At the r2SCAN level, K2AgLuCl6 [Fm-3m] (pressure: 2 GPa) shows a computed energy gap of 4.17 eV.
According to PBEsol, simple cubic Sb has an average volume per atom of 28.7 Å3/atom. In experiments on it, the volume is 31.55 Å³/atom (diffraction).
According to MACE-MPA-0 (machine-learned potential), chalcopyrite CuInSe2 has an E_f of -0.45 eV per atom. As measured, CuInSe2 (I-42d) has a formation enthalpy of -200 kJ/mol.
At the PBEsol level, rock-salt NbC [Fm-3m] (pressure: 1.5 GPa) shows a length of lattice vector a of 4.436 Å, a volumetric mass density of 7.983 g/cm3, an average distance from each atom to its closest neighbor of 2.218 Å, a minimum distance from C to its nearest neighbors of 2.218 Å, a d_max from C to its first coordination shell of 2.218 Å and a ΔV/V_0 of -0.459 %. Experimentally, NbC (B1 (rock salt), Fm-3m) at ambient pressure has a density of 7.78 g/cm³. Experimentally, NbC (rock salt, Fm-3m) at ambient pressure has a = 4.477 Å.